Computed values

- tetragonal ScInB₂N₄ in P4/mmm, tetragonal: SCAN+rVV10 mean atomic volume 10 Å^3/atom
- rhombohedral AlB₆N₇ in R3, rhombohedral: r²SCAN mean atomic volume 9 Å^3/atom
- tetragonal Ni₃Cd in I4/mmm, tetragonal: GGA-PBEsol mean atomic volume 12 Å^3/atom
- monoclinic Y₄SnBiS₂ in P2/m, monoclinic: r2SCAN+SOC mean atomic volume 26 Å^3/atom
- CaAs2O4 in I4/mmm: GGA-PBEsol mean atomic volume 13 Å^3/atom
- hexagonal PtTe₂ in P6₃mc, hexagonal: rev-vdW-DF2 mean atomic volume 26 Å^3/atom; vs measured: PtTe2 (P-3m1): volume = 24.43 Å³/atom (diffraction)
- K2ZnSnSe4 in I-42m: MS-PBEl mean atomic volume 29 Å^3/atom
- hexagonal ZrTaSi in P6̄2m, hexagonal: GGA-PBEsol mean atomic volume 18 Å^3/atom
- trigonal K₃ClBr₂ in P3̄m1, trigonal: MACE-MPA-0+D3(BJ) (machine-learned potential) mean atomic volume 34 Å^3/atom
- orthorhombic MnPd₄Cu₃Ni in Fmm2, orthorhombic, at p = 4 GPa: r²SCAN mean atomic volume 13 Å^3/atom
- tetragonal Lu₂ScO₂ in I4/mmm, tetragonal: HSE mean atomic volume 22 Å^3/atom
- C6H4Br2O2S in Pc, +1% biaxial strain in the (001) plane: r2SCAN+D3(BJ) mean atomic volume 14 Å^3/atom